{"formula": "La₄CuO₇(203̄) surface", "sg": "C2/m, no. 12", "xc": "r2SCAN meta-GGA", "surface energy γ [J m-2]": 0.93}
{"formula": "LiTaNb₂N₄", "sg": "Pnn2, no. 34", "xc": "r2SCAN meta-GGA", "incompressibility [GPa]": 275}
{"formula": "GeSb₂Se₇", "sg": "P2₁/c, no. 14", "xc": "r²SCAN+rVV10", "mean atomic volume [Å³/atom]": 28.7}
{"formula": "InGaO2", "sg": "Pbca", "xc": "r2SCAN meta-GGA", "theoretical electronic band gap [eV]": 0.90}
{"formula": "La₂NiInO₆", "sg": "P2₁/c, no. 14", "xc": "r²SCAN+U", "remark": "the magnetic order is undecided", "maximum on-site magnetic moment [Bohr magnetons]": 1.11, "magnetisation μ0M [T]": 0.09, "min(E_non-FM) − EFM [meV per magnetic atom]": 0.0}
{"formula": "CoTi2N2", "sg": "P4/nmm", "xc": "r2SCAN meta-GGA", "shear modulus G [GPa]": 158, "Young's modulus E [GPa]": 393}
{"formula": "MnNb2N3", "sg": "Cmcm", "xc": "r2SCAN meta-GGA", "maximum on-site magnetic moment [Bohr magnetons]": 3.38, "magnetisation μ0M [T]": 0.00, "Fermi-level spin polarization magnitude [%]": 0.00, "min(E_non-FM) − EFM [meV per magnetic atom]": -33}
{"formula": "Y₂Cr₃Sn₅", "sg": "Amm2, no. 38", "xc": "r2SCAN meta-GGA", "mean atomic volume [Å³/atom]": 22.8}
{"formula": "Ca₈As₅S", "sg": "I4̄, no. 82", "xc": "r²SCAN+rVV10", "mean atomic volume [Å³/atom]": 24.6}
{"formula": "SrFeAlTiN₂(101̄) surface", "sg": "P2₁/m, no. 11", "xc": "DFT (PBEsol)", "surface energy γ [J m-2]": 1.35}
{"formula": "NaCaFe₂Te₄", "sg": "P2/m, no. 10", "case": "double counting: fixed, bands: pbesol, kelvin: 600", "xc": "PBEsol+DMFT at 600 K with a fixed double counting, paramagnetic", "DMFT-calculated electronic gap of the paramagnet [eV]": 0.0, "largest PM-state long-lived site magnetic moment along one axis calculated with DMFT [Bohr magnetons]": 3.21, "largest equal-time local moment along one axis in DMFT [Bohr magnetons]": 3.28}
{"formula": "GaSiSbSe", "sg": "R3m, no. 160", "xc": "r²SCAN+rVV10", "exfoliation energy (E_exf) [meV/Å^2]": 15.6}
{"formula": "Al2Nb8V5Te24", "sg": "R-3m", "xc": "r²SCAN+rVV10", "remark": "the magnetic order is undecided", "maximum on-site magnetic moment [Bohr magnetons]": 2.24, "magnetisation μ0M [T]": 0.00, "Fermi-level spin polarization magnitude [%]": 0.00, "min(E_non-FM) − EFM [meV per magnetic atom]": -2.8}
{"formula": "B2 PdIn", "xc": "DFT-LDA", "enthalpy of formation [eV atom⁻¹]": -0.54, "lab value": "formation enthalpy -122.8 kJ/mol (powder, 320 K, liquid-tin solution calorimetry)"}
{"formula": "ScB₂C₂", "sg": "Pbam, no. 55", "xc": "r2SCAN meta-GGA", "shear modulus G [GPa]": 160, "Young's modulus E [GPa]": 379}
{"formula": "GeSiS₄", "sg": "I4̄, no. 82", "xc": "G0W0@r²SCAN, before the exciton", "theoretical Eg (G0W0, no excitonic correction) [eV]": 4.18}
{"formula": "GeIrO₃", "sg": "P1̄, no. 2", "xc": "r2SCAN meta-GGA", "enthalpy of formation [eV atom⁻¹]": -1.29}
{"formula": "larnite (C2S)", "xc": "r2SCAN meta-GGA", "mean atomic volume [Å³/atom]": 12.2, "lab value": "volume 12.32 Å³/atom (diffraction)"}
{"formula": "Nb₄Si", "sg": "Cmcm, no. 63", "xc": "r2SCAN meta-GGA", "net spin moment [Bohr magnetons per atom]": 0.00}
{"formula": "BeAlAsTe", "sg": "R3m, no. 160", "xc": "HSE06 hybrid DFT", "theoretical electronic band gap [eV]": 2.32}
{"formula": "BaCaS₂", "sg": "R3̄m, no. 166", "xc": "r2SCAN meta-GGA", "volumetric mass density [g cm⁻³]": 3.60, "formation energy ΔEcp relative to the most competing phases [meV per atom]": 52, "E_coh [eV atom⁻¹]": 4.90}
{"formula": "In₇Ge₃", "sg": "P3̄, no. 147", "xc": "r2SCAN meta-GGA", "enthalpy of formation [eV atom⁻¹]": 0.03}
{"formula": "Rb2NiCr2Te4", "sg": "Fmmm", "xc": "r²SCAN+rVV10", "maximum on-site magnetic moment [Bohr magnetons]": 3.52, "magnetisation μ0M [T]": 0.00, "min(E_non-FM) − EFM [meV per magnetic atom]": -56}
{"formula": "Fe₂CuGe", "sg": "F4̄3m, no. 216", "xc": "r2SCAN meta-GGA", "net spin moment [Bohr magnetons per atom]": 0.00}
{"formula": "Mg₂Ga₂O₃", "sg": "Pm, no. 6", "xc": "r2SCAN meta-GGA", "net spin moment [Bohr magnetons per atom]": 0.00}
{"formula": "YSc(BO3)2", "sg": "R-3", "xc": "r2SCAN meta-GGA", "shear modulus G [GPa]": 70, "Young's modulus E [GPa]": 184}
{"formula": "K₁₄(TeSe₂)(PO₄)₄", "sg": "P1, no. 1", "xc": "r2SCAN meta-GGA", "volumetric mass density [g cm⁻³]": 2.94, "formation energy ΔEcp relative to the most competing phases [meV per atom]": 32, "E_coh [eV atom⁻¹]": 4.28}
{"formula": "CuPtSe2", "sg": "P42/mmc", "xc": "r²SCAN+rVV10", "net spin moment [Bohr magnetons per atom]": 0.00}
{"formula": "NaCoTaO₄", "sg": "Pc, no. 7", "xc": "r²SCAN+U", "remark": "the magnetic order is undecided", "net spin moment [Bohr magnetons per atom]": 0.09}
{"formula": "CoNi₄GaTe₂", "sg": "R3̄m, no. 166", "xc": "r2SCAN meta-GGA", "maximum on-site magnetic moment [Bohr magnetons]": 1.54, "magnetisation μ0M [T]": 0.00, "Fermi-level spin polarization magnitude [%]": 0.00, "min(E_non-FM) − EFM [meV per magnetic atom]": -12.4}
{"formula": "TiSi", "sg": "Pnma", "case": "no spin", "xc": "r2SCAN meta-GGA", "enthalpy of formation [eV atom⁻¹]": -0.64, "lab value": "TiSi (orthorhombic, Pnma): formation enthalpy -39.2 kcal/mol"}
{"formula": "LiCuO₂", "sg": "Fd3̄m, no. 227", "xc": "r²SCAN+U", "incompressibility [GPa]": 139}